Relaxed structures from a DFT study of N on O's site in ZrSiO4 (I41/amd)

They can include metastable forms and reference structures, such as a clean host or a free molecule. Learned potentials proposed many of the starting structures, and made any amorphous part.

A periodic cell (NO167Si42Zr42, charge +5), relaxed in r2SCAN:
252
Lattice="-13.2452 0 5.988 -6.6226 -13.2452 0 3.3113 3.3113 14.9701" pbc="T T T"
O -4.61 -8.686 0.387
Si -3.324 -4.952 0.75
O -6.685 -10.177 0.973
Si -5.111 -10.109 1.437
O -9.927 -12.79 1.848
O -3.381 -6.205 1.805
O -3.287 -3.753 1.841
Si -6.614 -4.938 2.247
Zr -3.328 -1.656 2.256
N -6.696 -11.959 2.39
O -5.351 -8.779 2.621
O -7.816 -8.262 2.608
O -5.406 -1.646 2.683
O -1.191 -1.577 2.663
O -5.52 -11.423 2.807
O -7.54 -11.882 3.272
O -12.041 -11.573 3.331
O -7.836 -4.991 3.312
O -5.392 -4.937 3.312
Zr -10.049 -11.598 3.728
Si -6.63 -8.425 3.7
Zr -9.94 -4.965 3.747
Zr -3.319 -4.916 3.775
Si -6.629 -1.656 3.753
O -9.893 -9.517 4.154
O -9.942 -7.077 4.15
O -3.315 -7.075 4.174
O -9.939 -2.853 4.177
O -3.286 -2.849 4.167
O -3.3 -0.415 4.168
O -6.481 -7.163 4.705
O -6.69 -9.632 4.78
O -13.283 -9.522 4.826
O -13.26 -7.089 4.832
O -6.628 -2.885 4.814
O -6.625 -0.433 4.827
O 0.058 -0.381 4.831
Si -9.906 -8.291 5.229
Zr -13.247 -5 5.219
Zr -6.624 -4.987 5.205
Zr -13.245 -11.611 5.266
Si -9.942 -1.644 5.258
Si -3.296 -1.634 5.251
Zr -6.621 -11.615 5.458
O -15.423 -11.601 5.633
O -8.719 -11.606 5.592
O -8.72 -4.996 5.644
O -4.534 -4.961 5.648
O -11.161 -11.582 5.663
O -11.164 -4.977 5.662
O -2.1 -4.958 5.653
O -18.001 -11.419 6.191
O -11.131 -8.314 6.294
O -8.674 -8.273 6.281
O -4.529 -8.34 6.3
O -8.718 -1.649 6.325
O -4.523 -1.644 6.308
O -2.068 -1.629 6.312
O -15.393 -8.319 6.366
O -11.153 -1.627 6.353
Si -9.916 -11.592 6.72
Zr -13.188 -8.297 6.715
Zr -6.598 -8.274 6.736
Si -9.935 -4.994 6.725
Si -3.319 -4.963 6.729
Zr -6.611 -1.683 6.739
Si -16.484 -11.71 6.792
Zr -13.244 -1.818 6.781
O -6.632 -6.205 7.104
O -6.644 -3.768 7.13
O -13.277 -10.383 7.164
O -6.595 -10.389 7.221
O -13.253 -6.228 7.158
O -13.252 -3.798 7.174
O -6.646 0.438 7.165
O 0.024 0.438 7.236
O -16.677 -10.378 7.847
O -9.878 -10.369 7.78
O -9.937 -6.209 7.798
O -3.326 -6.19 7.789
O -9.946 -3.769 7.798
O -3.316 -3.74 7.796
O -3.275 0.439 7.788
O -9.804 0.416 7.909
Si -13.202 -11.597 8.242
Zr -9.891 -8.287 8.229
Zr -3.296 -8.273 8.238
Si -13.254 -5.031 8.248
Si -6.644 -4.988 8.198
Zr -3.306 -1.646 8.238
Zr -16.358 -8.154 8.338
Zr -9.902 -1.728 8.253
Si 0.033 1.652 8.326
O -11.983 -8.309 8.641
O -7.813 -8.283 8.641
O -12.037 -1.56 8.641
O -5.404 -1.646 8.646
O -14.392 -8.29 8.679
O -5.384 -8.276 8.655
O -7.84 -1.663 8.664
O -1.212 -1.67 8.683
O -14.43 -11.556 9.324
O -11.991 -11.591 9.304
O -14.486 -5.017 9.298
O -12.036 -4.985 9.306
O -7.861 -4.986 9.277
O -5.425 -4.992 9.262
O -1.198 1.651 9.356
O 1.252 1.66 9.38
Si -6.604 -8.283 9.729
Zr -9.945 -4.996 9.732
Zr -3.339 -4.941 9.686
Si -6.613 -1.649 9.731
Zr -3.274 1.66 9.729
Zr -16.382 -11.661 9.85
Si -13.155 -8.296 9.754
Si 0.001 -1.663 9.768
Si -13.232 -1.617 9.755
O -9.909 -9.502 10.146
O -9.927 -7.068 10.147
O -3.317 -2.852 10.146
O -3.306 -0.415 10.145
O -16.477 -9.517 10.159
O -3.279 -7.032 10.162
O -9.958 -2.883 10.15
O -9.958 -0.448 10.197
O -13.208 -9.515 10.815
O -6.616 -9.495 10.814
O -13.209 -7.066 10.801
O -6.625 -7.062 10.797
O -13.247 -2.855 10.791
O -6.624 -2.867 10.797
O -6.63 -0.42 10.797
O 0.016 -0.442 10.84
Si -16.537 -8.305 11.249
Si -9.931 -8.285 11.22
Si -3.278 -8.25 11.22
Zr -13.247 -4.972 11.229
Zr -6.659 -4.961 11.184
Si -3.316 -1.631 11.22
Si -9.949 -1.69 11.256
Zr -6.545 1.649 11.274
Zr 0.024 1.652 11.283
O -17.744 -11.581 11.601
O -11.172 -4.961 11.645
O -8.74 -4.969 11.64
O -4.576 -4.879 11.579
O -2.112 -4.92 11.615
O -15.314 -11.622 11.689
O -4.498 1.676 11.659
O -2.064 1.675 11.672
O 2.116 1.751 11.743
O -15.321 -8.273 12.308
O -11.145 -8.287 12.294
O -8.716 -8.277 12.301
O -4.526 -8.257 12.28
O -11.169 -1.675 12.322
O -8.722 -1.664 12.31
O -4.537 -1.611 12.295
O -2.1 -1.625 12.304
Si -3.359 -4.874 12.626
Zr -13.227 -8.282 12.727
Zr -6.666 -8.284 12.694
Si -9.957 -4.96 12.721
Zr -6.633 -1.658 12.722
Si -3.282 1.696 12.734
Zr -13.239 -1.695 12.773
Zr -0.013 -1.665 12.755
Si -9.932 1.649 12.757
O -13.255 -6.192 13.141
O -6.656 -6.2 13.134
O -13.26 -3.757 13.143
O -6.705 -3.747 13.127
O -13.24 -10.379 13.165
O -6.62 -10.358 13.183
O -6.601 0.432 13.165
O 0.024 0.434 13.183
O -3.422 -6.102 13.672
O -3.353 -3.679 13.742
O -16.563 -10.371 13.809
O -9.916 -10.343 13.815
O -9.96 -6.18 13.793
O -9.955 -3.745 13.801
O -9.97 0.43 13.813
O -3.303 0.478 13.808
Zr -3.434 -8.146 14.109
Zr -9.931 -8.258 14.217
Si -13.268 -4.978 14.217
Si -6.763 -4.97 14.175
Zr -9.935 -1.658 14.243
Zr -3.319 -1.56 14.197
Si -6.619 1.649 14.243
Si 0.012 1.661 14.249
O -14.458 -8.287 14.634
O -12.011 -8.28 14.634
O -5.375 -8.312 14.68
O -7.827 -8.247 14.657
O -12.028 -1.677 14.678
O -5.394 -1.685 14.659
O -7.844 -1.642 14.653
O -1.233 -1.62 14.656
O -14.484 -4.968 15.288
O -12.059 -4.963 15.302
O -7.918 -4.992 15.305
O -5.536 -4.929 15.253
O -7.841 1.641 15.321
O -5.402 1.655 15.316
O -1.205 1.658 15.325
O 1.237 1.674 15.328
Zr -3.589 -4.785 15.542
Si -13.236 -8.285 15.686
Si -6.619 -8.272 15.729
Zr -9.991 -4.952 15.718
Si -6.625 -1.656 15.722
Zr -3.315 1.683 15.731
Zr -9.916 1.668 15.777
O -9.949 -7.042 16.15
O -3.33 -0.416 16.144
O -16.509 -9.476 16.157
O -9.917 -9.486 16.15
O -9.941 -2.869 16.158
O -3.239 -2.866 16.156
O -9.938 -0.415 16.185
O -13.228 -9.496 16.779
O -13.241 -7.07 16.769
O -6.555 -7.067 16.821
O -13.252 -2.882 16.844
O -6.636 -2.882 16.794
O -6.621 -0.443 16.808
Si -9.937 -8.265 17.201
Zr -13.285 -4.962 17.205
Zr -6.689 -4.949 17.232
Si -9.944 -1.651 17.233
Zr -6.624 1.635 17.227
O -11.204 -4.966 17.667
O -8.745 -4.995 17.659
O -8.701 1.737 17.716
O -4.544 1.685 17.661
O -11.139 -8.284 18.292
O -11.158 -1.675 18.319
O -8.723 -1.663 18.306
O -15.336 -8.25 18.355
Zr -13.185 -8.299 18.588
Si -9.972 -4.988 18.718
Si -9.913 1.743 18.806
O -13.277 -6.269 19.145
O -13.382 -3.808 19.249
O -6.673 2.933 19.2
O -9.92 0.465 19.826
O -9.907 2.939 19.972
Si -13.281 -5.08 20.238
O -12.028 -1.681 20.655

A periodic cell (NO167Si42Zr42, charge +5), relaxed in r2SCAN with forces of up to 0.28 eV/Å left:
252
Lattice="-13.2452 0 5.988 -6.6226 -13.2452 0 3.3113 3.3113 14.9701" pbc="T T T"
O -4.568 -8.234 0.375
Si -3.317 -4.979 0.728
O -6.454 -10.418 1.099
O -9.709 -12.836 1.742
O -3.321 -6.19 1.824
O -3.311 -3.778 1.827
N -7.942 -12.739 2.004
Si -5.35 -10.342 2.246
Si -6.619 -4.965 2.243
Zr -3.386 -1.766 2.239
O -7.839 -8.287 2.599
O -5.43 -8.734 2.745
O -5.414 -1.642 2.676
O -1.233 -1.558 2.67
O -7.812 -12.044 2.92
O -12.063 -11.633 3.307
O -7.838 -4.985 3.312
O -5.394 -4.963 3.307
O -5.369 -11.429 3.408
Zr -9.937 -4.961 3.739
Si -6.644 -1.655 3.748
Zr -10.128 -11.537 3.824
Si -6.749 -8.353 3.776
Zr -3.32 -4.967 3.773
O -9.929 -7.069 4.142
O -3.352 -7.104 4.132
O -3.319 -0.408 4.116
O -9.915 -9.497 4.176
O -9.936 -2.881 4.173
O -3.305 -2.857 4.151
O -6.816 -9.594 4.803
O -13.246 -9.541 4.811
O -13.262 -7.109 4.815
O -6.562 -7.107 4.754
O -6.626 -2.879 4.81
O -6.641 -0.432 4.818
O 0.002 -0.351 4.769
Si -9.921 -8.261 5.242
Zr -13.247 -5.035 5.208
Zr -6.633 -4.965 5.22
Si -9.927 -1.661 5.239
Si -3.304 -1.622 5.221
Zr -13.303 -11.612 5.282
Zr -6.516 -11.596 5.389
O -8.703 -11.606 5.556
O -4.536 -4.968 5.64
O -2.105 -4.97 5.64
O -17.861 -11.8 5.666
O -11.159 -11.57 5.68
O -15.388 -11.537 5.713
O -11.169 -4.989 5.662
O -8.723 -4.988 5.652
O -4.555 -8.376 6.256
O -15.367 -8.341 6.332
O -11.145 -8.29 6.3
O -8.697 -8.246 6.303
O -8.72 -1.654 6.327
O -11.156 -1.65 6.312
O -4.526 -1.628 6.287
O -2.075 -1.627 6.278
Si -16.628 -11.728 6.698
Si -9.878 -11.59 6.714
Zr -13.207 -8.312 6.714
Si -9.942 -4.99 6.727
Si -3.32 -4.968 6.722
Zr -13.228 -1.855 6.721
Zr -6.613 -1.673 6.737
Zr -6.624 -8.27 6.762
O -6.627 -6.196 7.125
O -6.637 -3.759 7.136
O -13.251 -10.385 7.163
O -6.582 -10.393 7.191
O -13.262 -6.238 7.151
O -13.26 -3.808 7.174
O -6.643 0.433 7.161
O 0.03 0.432 7.189
O -16.994 -10.4 7.711
O -9.865 -10.369 7.775
O -9.941 -6.203 7.806
O -3.331 -6.198 7.774
O -9.957 -3.762 7.793
O -3.316 -3.741 7.783
O -3.261 0.438 7.777
O -9.914 0.436 7.875
Si -13.225 -11.6 8.24
Zr -9.92 -8.285 8.236
Zr -3.306 -8.285 8.208
Zr -16.419 -8.174 8.227
Si -13.256 -5.045 8.244
Si -6.637 -4.977 8.21
Zr -9.906 -1.712 8.235
Zr -3.312 -1.651 8.223
Si 0.034 1.64 8.287
O -14.435 -8.302 8.649
O -12.012 -8.308 8.643
O -7.829 -8.293 8.646
O -5.401 -8.283 8.638
O -12.066 -1.568 8.594
O -5.408 -1.649 8.639
O -7.846 -1.662 8.661
O -1.216 -1.664 8.653
O -14.471 -11.559 9.289
O -12.007 -11.603 9.301
O -14.486 -5.004 9.296
O -12.037 -4.999 9.302
O -7.857 -4.978 9.283
O -5.419 -4.975 9.277
O -1.196 1.645 9.328
O 1.25 1.64 9.349
Si -13.207 -8.302 9.736
Si -6.614 -8.29 9.722
Zr -9.94 -5.002 9.727
Zr -3.33 -4.952 9.689
Si -6.617 -1.654 9.728
Si -0.003 -1.664 9.74
Si -13.22 -1.609 9.74
Zr -3.281 1.653 9.721
Zr -16.442 -11.708 9.872
O -16.493 -9.543 10.091
O -9.928 -9.511 10.145
O -3.324 -7.043 10.119
O -9.972 -2.901 10.138
O -3.325 -2.863 10.136
O -3.307 -0.427 10.137
O -9.935 -7.08 10.152
O -9.952 -0.485 10.186
O -13.235 -9.519 10.802
O -6.615 -9.504 10.805
O -13.244 -7.073 10.789
O -6.629 -7.07 10.791
O -6.622 -2.874 10.796
O -13.244 -2.847 10.765
O -6.634 -0.428 10.794
O 0.007 -0.446 10.816
Si -16.559 -8.338 11.198
Si -9.941 -8.298 11.226
Si -3.331 -8.261 11.173
Zr -13.244 -4.983 11.22
Zr -6.646 -4.965 11.196
Si -3.318 -1.645 11.211
Si -9.95 -1.72 11.252
Zr -6.554 1.645 11.253
Zr 0.018 1.641 11.256
O -11.166 -4.979 11.645
O -8.73 -4.978 11.639
O -4.56 -4.949 11.611
O -2.108 -4.932 11.622
O -17.711 -11.621 11.714
O -15.296 -11.643 11.689
O -4.501 1.66 11.653
O -2.066 1.67 11.658
O 2.102 1.703 11.716
O -15.348 -8.299 12.273
O -11.159 -8.296 12.3
O -8.721 -8.295 12.303
O -4.534 -8.264 12.275
O -11.178 -1.674 12.306
O -8.725 -1.696 12.306
O -4.535 -1.632 12.29
O -2.102 -1.649 12.295
Zr -13.251 -8.288 12.719
Zr -6.656 -8.287 12.675
Si -9.946 -4.981 12.718
Si -3.34 -4.913 12.658
Zr -6.629 -1.665 12.721
Zr -0.008 -1.67 12.721
Si -3.283 1.674 12.725
Zr -13.251 -1.689 12.757
Si -9.868 1.625 12.797
O -13.259 -6.194 13.128
O -6.649 -6.215 13.136
O -13.261 -3.759 13.128
O -6.65 -3.761 13.136
O -13.244 -10.382 13.156
O -6.594 -10.354 13.189
O -6.605 0.426 13.158
O 0 0.431 13.165
O -3.329 -6.132 13.744
O -16.513 -10.385 13.826
O -9.92 -10.364 13.81
O -9.941 -6.201 13.794
O -9.946 -3.766 13.797
O -3.363 -3.719 13.767
O -9.902 0.407 13.846
O -3.297 0.455 13.8
Zr -3.308 -8.187 14.072
Zr -9.959 -8.279 14.22
Si -13.264 -4.98 14.208
Si -6.68 -4.985 14.19
Zr -9.931 -1.679 14.243
Zr -3.318 -1.605 14.194
Si -6.624 1.645 14.233
Si 0.014 1.65 14.235
O -14.472 -8.278 14.631
O -12.033 -8.281 14.642
O -7.838 -1.663 14.645
O -5.391 -1.671 14.65
O -1.23 -1.666 14.645
O -7.823 -8.286 14.668
O -5.313 -8.216 14.689
O -12.03 -1.673 14.655
O -14.482 -4.973 15.278
O -12.048 -4.975 15.286
O -7.864 -5.001 15.302
O -5.446 -5.008 15.26
O -7.835 1.641 15.321
O 1.232 1.6 15.323
O -5.402 1.651 15.302
O -1.204 1.664 15.321
Zr -3.414 -4.876 15.585
Si -13.258 -8.28 15.707
Si -6.588 -8.199 15.67
Zr -9.974 -4.976 15.707
Si -6.62 -1.654 15.712
Zr -3.337 1.656 15.714
Zr -9.914 1.648 15.771
O -16.564 -9.493 16.126
O -9.938 -2.894 16.147
O -3.309 -0.444 16.134
O -9.955 -9.507 16.151
O -9.956 -7.068 16.15
O -3.274 -2.906 16.168
O -9.93 -0.441 16.18
O -13.254 -9.495 16.791
O -13.257 -7.067 16.793
O -13.256 -2.883 16.802
O -6.617 -2.886 16.777
O -6.626 -0.446 16.8
O -6.599 -7.108 16.862
Si -9.995 -8.287 17.209
Zr -13.27 -4.969 17.206
Zr -6.677 -4.932 17.204
Si -9.938 -1.677 17.223
Zr -6.624 1.647 17.223
O -11.182 -5.005 17.644
O -8.729 -5.004 17.644
O -4.537 1.649 17.637
O -8.71 1.727 17.707
O -15.364 -8.255 18.257
O -11.18 -8.281 18.316
O -11.153 -1.687 18.304
O -8.718 -1.698 18.297
Zr -13.258 -8.295 18.67
Si -9.96 -5.01 18.704
Si -9.931 1.704 18.778
O -6.588 2.879 19.145
O -13.34 -6.227 19.178
O -13.258 -3.771 19.153
O -9.912 0.426 19.799
O -9.964 2.889 19.942
Si -13.294 -4.986 20.224
O -12.02 -1.674 20.642

A periodic cell (NO63Si16Zr16, charge +3, atomic moments summing to 1.4 μB), relaxed in r2SCAN with forces of up to 0.98 eV/Å left:
96
Lattice="6.6226 -6.6226 5.988 6.6226 6.6226 5.988 -6.6226 -6.6226 5.988" pbc="T T T"
O 1.171 -1.611 2.65
O -1.264 -1.799 2.711
Si -0.026 -1.668 3.758
Zr 3.42 1.562 3.882
O 3.27 -2.889 4.136
O 3.266 -0.467 4.196
O 0.031 -2.874 4.84
O -0.005 -0.432 4.813
Zr 0.017 -4.952 5.239
Si 3.26 -1.705 5.24
O 2.102 -4.948 5.639
O -4.604 -5.171 5.692
O 4.554 -4.971 5.669
O -2.121 -4.914 5.705
O 2.135 1.623 5.711
O 4.575 1.612 5.712
O 2.077 -1.691 6.346
O 4.501 -1.7 6.28
Zr 6.527 -1.546 6.597
Si -3.358 -5.077 6.705
Si 3.311 -4.992 6.722
Zr 0.021 -1.653 6.748
Si 3.348 1.625 6.788
Zr 6.568 4.898 6.807
O -0.009 -6.172 7.136
O 6.829 -3.674 7.063
O 0.01 -3.727 7.173
O 6.679 0.434 7.174
O 6.625 2.863 7.155
O -3.723 -3.74 7.712
O 3.203 -6.228 7.77
O 3.343 -3.789 7.822
O 3.339 0.403 7.84
O 3.327 2.847 7.845
O -3.268 -6.158 7.886
N 5.976 -5.998 7.932
Zr -3.335 -8.296 8.213
Zr 3.269 -8.316 8.237
Si 0.004 -4.96 8.218
Si 7.911 -3.682 8.228
Si 6.629 1.653 8.249
Zr 3.291 -1.679 8.254
O 1.189 -8.255 8.616
O -1.255 -8.243 8.622
O 5.43 -1.614 8.576
O 7.847 -2.07 8.745
O -1.183 -1.583 8.691
O 1.225 -1.592 8.721
O 5.46 -5.413 8.914
O 1.214 -4.971 9.308
O -1.218 -4.907 9.292
O 5.415 1.647 9.327
O 7.861 1.663 9.296
O 7.932 -4.761 9.394
Si -0.032 -8.229 9.671
Zr 3.272 -5.018 9.671
Zr 3.315 1.631 9.734
Zr 9.932 1.677 9.721
Si 6.512 -1.703 9.756
Si 0.02 -1.581 9.807
O 3.305 -7.091 10.143
O 3.321 -2.903 10.147
O 10.032 -2.895 10.101
O 9.898 -0.45 10.135
O 3.2 -9.537 10.216
O 3.334 -0.459 10.157
O -0.033 -9.444 10.746
O -0.046 -7.01 10.754
O 6.423 -2.942 10.774
O -0.007 -2.84 10.832
O 6.674 -0.463 10.755
O -0.04 -0.391 10.945
Zr -0.024 -11.503 11.163
Si 3.269 -8.287 11.248
Zr 0.052 -4.917 11.223
Si 3.284 -1.679 11.227
Si 9.928 -1.695 11.208
Zr 6.684 -4.999 11.252
O 4.568 -4.998 11.541
O 2.12 -4.971 11.627
O 8.68 -1.759 12.241
O 4.513 -8.319 12.324
O 11.125 -1.659 12.315
O 2.059 -1.645 12.308
O 4.503 -1.634 12.299
O 2.068 -8.183 12.353
Si 3.371 -4.944 12.66
Zr 6.597 -1.655 12.711
O 6.633 -6.18 13.144
O 6.63 -3.753 13.125
O 3.357 -3.739 13.747
O 3.366 -6.15 13.773
Zr 3.453 -8.136 14.223
Si 6.631 -4.956 14.211
O 5.407 -4.955 15.284
O 7.833 -4.956 15.303

A periodic cell (NO167Si42Zr42, charge -1), relaxed in r2SCAN:
252
Lattice="-13.2452 0 5.988 -6.6226 -13.2452 0 3.3113 3.3113 14.9701" pbc="T T T"
O -4.525 -8.27 0.327
Si -3.312 -4.966 0.749
N -6.626 -12.819 1.125
O -6.621 -10.314 1.223
O -9.932 -12.804 1.82
O -3.307 -6.185 1.822
O -3.32 -3.749 1.823
Si -6.624 -11.6 2.239
Si -6.623 -4.966 2.245
Zr -3.296 -1.653 2.238
O -7.848 -8.255 2.681
O -5.398 -8.254 2.682
O -5.397 -1.653 2.667
O -1.234 -1.684 2.691
O -12.024 -11.587 3.316
O -7.839 -11.551 3.348
O -5.408 -11.555 3.348
O -7.842 -4.964 3.317
O -5.404 -4.966 3.319
Zr -9.92 -11.587 3.744
Si -6.623 -8.266 3.745
Zr -9.936 -4.965 3.74
Zr -3.31 -4.963 3.742
Si -6.615 -1.653 3.74
O -9.938 -9.494 4.17
O -9.937 -7.055 4.169
O -3.307 -7.054 4.172
O -9.925 -2.876 4.16
O -3.32 -2.877 4.172
O -3.312 -0.433 4.169
O -13.243 -9.494 4.814
O -6.622 -9.478 4.826
O -13.245 -7.054 4.818
O -6.624 -7.047 4.822
O -6.616 -2.873 4.813
O -6.615 -0.434 4.813
O -0.002 -0.437 4.813
Zr -13.243 -11.586 5.235
Zr -6.624 -11.581 5.229
Si -9.935 -8.275 5.241
Zr -6.622 -4.962 5.24
Si -9.926 -1.658 5.236
Si -3.313 -1.654 5.238
Zr -13.245 -4.949 5.253
O -17.742 -11.553 5.64
O -15.319 -11.592 5.673
O -11.154 -11.587 5.665
O -8.716 -11.588 5.673
O -11.148 -4.969 5.662
O -8.711 -4.964 5.666
O -4.531 -4.968 5.668
O -2.092 -4.966 5.669
O -15.335 -8.277 6.311
O -11.153 -8.277 6.315
O -8.716 -8.273 6.314
O -4.529 -8.274 6.316
O -11.135 -1.673 6.31
O -8.702 -1.654 6.304
O -4.53 -1.654 6.314
O -2.094 -1.656 6.313
Si -16.55 -11.584 6.735
Si -9.937 -11.589 6.739
Zr -13.247 -8.273 6.736
Zr -6.622 -8.275 6.736
Si -9.932 -4.966 6.737
Si -3.312 -4.968 6.74
Zr -6.623 -1.651 6.736
Zr -13.245 -1.571 6.722
O -13.242 -10.366 7.163
O -6.628 -10.366 7.16
O -13.246 -6.195 7.171
O -6.622 -6.183 7.165
O -13.246 -3.756 7.154
O -6.62 -3.744 7.163
O -6.617 0.438 7.163
O -0.004 0.436 7.159
O -16.553 -10.366 7.812
O -9.938 -10.37 7.812
O -9.935 -6.187 7.809
O -3.311 -6.188 7.813
O -9.925 -3.75 7.812
O -3.313 -3.748 7.812
O -9.933 0.442 7.809
O -3.317 0.436 7.811
Si -13.247 -11.586 8.233
Si -6.627 -11.589 8.227
Zr -16.56 -8.276 8.236
Zr -9.935 -8.277 8.234
Zr -3.312 -8.281 8.241
Si -13.246 -4.959 8.23
Si -6.622 -4.963 8.236
Zr -9.948 -1.652 8.227
Zr -3.312 -1.658 8.233
O -14.466 -8.277 8.66
O -12.025 -8.278 8.662
O -7.845 -8.275 8.657
O -5.405 -8.277 8.658
O -12.01 -1.681 8.679
O -7.845 -1.654 8.656
O -5.404 -1.656 8.66
O -1.222 -1.657 8.656
O -14.466 -11.586 9.306
O -12.027 -11.588 9.306
O -14.463 -4.965 9.311
O -12.027 -4.967 9.31
O -7.842 -4.965 9.308
O -5.402 -4.964 9.309
O -1.223 1.654 9.302
O 1.217 1.656 9.296
Zr -16.573 -11.587 9.73
Si -13.246 -8.276 9.731
Si -6.625 -8.278 9.73
Zr -9.936 -4.963 9.729
Zr -3.311 -4.976 9.739
Si -13.245 -1.659 9.726
Si -6.627 -1.655 9.728
Si -0.002 -1.657 9.727
Zr -3.313 1.655 9.731
O -16.554 -9.494 10.159
O -9.934 -9.498 10.156
O -9.933 -7.058 10.155
O -3.312 -7.067 10.158
O -9.926 -2.877 10.159
O -3.312 -2.88 10.156
O -9.932 -0.433 10.156
O -3.313 -0.439 10.155
O -13.245 -9.496 10.803
O -6.631 -9.502 10.795
O -13.246 -7.058 10.805
O -6.627 -7.057 10.8
O -13.244 -2.873 10.813
O -6.625 -2.874 10.802
O -6.625 -0.436 10.801
O -0.004 -0.437 10.797
Zr -13.249 -11.588 11.223
Si -16.555 -8.275 11.231
Si -9.932 -8.278 11.228
Si -3.311 -8.288 11.24
Zr -13.247 -4.962 11.227
Zr -6.622 -4.968 11.229
Si -9.933 -1.654 11.226
Si -3.311 -1.659 11.227
Zr 0.001 1.655 11.221
O 2.09 1.63 11.625
O -4.533 1.653 11.65
O -2.096 1.653 11.648
O -17.776 -11.589 11.66
O -15.335 -11.588 11.652
O -11.155 -4.968 11.653
O -8.716 -4.966 11.651
O -4.53 -4.977 11.657
O -2.094 -4.977 11.656
O -15.335 -8.277 12.303
O -11.155 -8.277 12.297
O -8.715 -8.278 12.301
O -4.546 -8.29 12.286
O -11.151 -1.655 12.3
O -8.713 -1.654 12.3
O -4.533 -1.656 12.297
O -2.091 -1.656 12.298
Zr -13.245 -8.277 12.725
Zr -6.611 -8.276 12.727
Si -9.935 -4.968 12.724
Si -3.312 -4.985 12.737
Zr -13.246 -1.651 12.719
Zr -6.623 -1.654 12.723
Zr 0.003 -1.655 12.722
Si -9.932 1.656 12.724
Si -3.314 1.652 12.723
O -13.241 -10.369 13.146
O -6.625 -10.373 13.142
O -6.637 -6.178 13.143
O -6.623 -3.743 13.149
O -6.62 0.437 13.145
O -0.009 0.435 13.14
O -13.246 -6.185 13.15
O -13.246 -3.746 13.152
O -16.554 -10.37 13.795
O -9.939 -10.372 13.793
O -9.936 -6.187 13.796
O -3.311 -6.189 13.819
O -9.934 -3.748 13.795
O -3.312 -3.745 13.789
O -9.93 0.435 13.795
O -3.314 0.432 13.794
Zr -9.934 -8.28 14.22
Si -13.247 -4.966 14.223
Si -6.626 -4.964 14.222
Zr -9.935 -1.657 14.221
Zr -3.31 -1.662 14.222
Si -6.619 1.656 14.217
Si -0.006 1.653 14.216
Zr -3.311 -8.332 14.293
O -14.463 -8.278 14.646
O -12.027 -8.277 14.643
O -5.437 -8.238 14.621
O -12.027 -1.657 14.644
O -7.842 -1.657 14.644
O -5.404 -1.655 14.643
O -1.221 -1.654 14.647
O -7.86 -8.282 14.655
O -14.466 -4.968 15.295
O -12.027 -4.966 15.294
O -7.847 -4.965 15.293
O -5.41 -4.96 15.296
O 1.202 1.637 15.291
O -7.84 1.655 15.284
O -5.401 1.653 15.29
O -1.23 1.658 15.285
Si -13.244 -8.278 15.719
Si -6.629 -8.273 15.717
Zr -9.935 -4.968 15.72
Zr -3.312 -4.977 15.717
Si -6.622 -1.656 15.717
Zr -9.934 1.653 15.71
Zr -3.309 1.656 15.719
O -16.556 -9.503 16.14
O -9.94 -9.497 16.143
O -9.938 -7.058 16.144
O -9.934 -2.879 16.139
O -3.312 -2.87 16.14
O -9.934 -0.445 16.135
O -3.312 -0.433 16.144
O -13.237 -9.502 16.784
O -13.24 -7.056 16.787
O -6.629 -7.055 16.794
O -13.249 -2.877 16.787
O -6.623 -2.874 16.79
O -6.619 -0.435 16.786
Si -9.935 -8.278 17.217
Zr -13.247 -4.968 17.218
Zr -6.62 -4.966 17.217
Si -9.934 -1.66 17.215
Zr -6.621 1.656 17.21
O -11.152 -4.961 17.64
O -8.714 -4.963 17.64
O -8.712 1.63 17.613
O -4.526 1.655 17.639
O -15.322 -8.29 18.274
O -11.153 -8.277 18.29
O -11.158 -1.664 18.28
O -8.711 -1.663 18.281
Zr -13.255 -8.276 18.715
Si -9.933 -4.96 18.714
Si -9.933 1.626 18.685
O -13.233 -6.178 19.132
O -13.248 -3.744 19.137
O -6.62 2.872 19.131
O -9.934 0.41 19.749
O -9.933 2.862 19.716
Si -13.244 -4.964 20.21
O -12.031 -1.659 20.631
